Calculated properties

[r²SCAN] Ti3Fe2N3 (I4/mmm, No. 139): bulk modulus = 242 GPa
[r²SCAN] Al2Mg2O5 (Cmcm, No. 63): energy of formation = -3.15 eV per atom
[r2SCAN+U] CuLiO2 (P2_1/c, No. 14): energy of formation = -1.26 eV per atom
[r2SCAN+rVV10] Nb2TaTe5 (Pnma, No. 62): net moment = 0.00 μB per atom
[r²SCAN] RhMn3B (Pm-3m, No. 221): largest atomic moment = 3.13 μB, magnetisation = 0.00 T, size of the spin polarisation at Fermi level = 0.00 %, lead of parallel spins over the best other order = -72 meV per magnetic atom
[r2SCAN+rVV10] Sn2SiO6 (P2_1, No. 4): density = 5.72 g/cm³, energy above competing phases = 73 meV/atom, cohesive energy = 5.45 eV/atom
[HSE06] copper chromium disulfide (R3m, No. 160): computed band gap = 1.54 eV [observed: CuCrS2 (R3m): band gap 0.83 eV (nanostructure, UV-vis-NIR absorption)]
[r²SCAN] GaV3C (Cmcm, No. 63): density = 6.49 g/cm³, energy above competing phases = 15 meV/atom, cohesive energy = 5.38 eV/atom, states at Fermi level = 0.54 per eV per atom
[rev-vdW-DF2] Mg9Bi2Te6 (C2, No. 5): energy of formation = -0.64 eV per atom
[r2SCAN+U+rVV10] CdMn2WO6 (R3): shear modulus = 55 GPa, Young's modulus = 146 GPa
[HSEsol] NbTlCs2Se4 (P2_12_12_1, No. 19): net moment = 0.00 μB per atom
[HSE06] Na3Si3N5 (P2_1, No. 4): computed least direct gap = 4.45 eV, density = 2.98 g/cm³, energy above competing phases = 33 meV/atom
[the RPA on the volume (on r2SCAN's orbitals)] MgReN3 (Cmme): volume by the RPA = 18.19 Å³ per atom
[r²SCAN] PbGe2O6 (P2_12_12, No. 18), (111)-oriented surface (remark: may be polar): surface energy = 1.18 J/m²
[r2SCAN+rVV10] RhSc3O6 (R3, No. 146): volume = 11.3 Å³ per atom
[r²SCAN] Mn3B (I-4, No. 82): energy of formation = -0.15 eV per atom
[r2SCAN+rVV10] As2O5 (C2/c): bulk modulus = 58 GPa [observed: As2O5 (P212121): bulk modulus 78.1 GPa]
[r²SCAN] Rh4O3 (Pmmm, No. 47) (remark: the magnetic order is undecided): net moment = 0.01 μB per atom
[r2SCAN+rVV10] WAl2As4 (P21): energy of formation = -0.28 eV per atom
[r2SCAN+DMFT at 600 K with a fixed double counting] NiCoThLa10Sb11 (P1, No. 1), double counting: fixed, bands: r2scan, kelvin: 600: magnetic ions' share of the states at the poorer edge of the gap by DMFT, taken as 0 if there is no gap or a wide band sets it = 0.00 %
[r²SCAN] Cu2Nb2B (C2/c, No. 15): computed band gap = 0.00 eV
[r2SCAN+D4] TeSe2 (P-3m1, No. 164): energy of formation = 0.01 eV per atom
[r2SCAN+U] TiCrPt2O6 (Pm, No. 6): volume = 10.8 Å³ per atom
[r2SCAN+rVV10] CuSc2O6Te (Pca2_1, No. 29) (remark: the magnetic order is undecided): largest atomic moment = 0.65 μB, magnetisation = 0.10 T, lead of parallel spins over the best other order = 0.0 meV per magnetic atom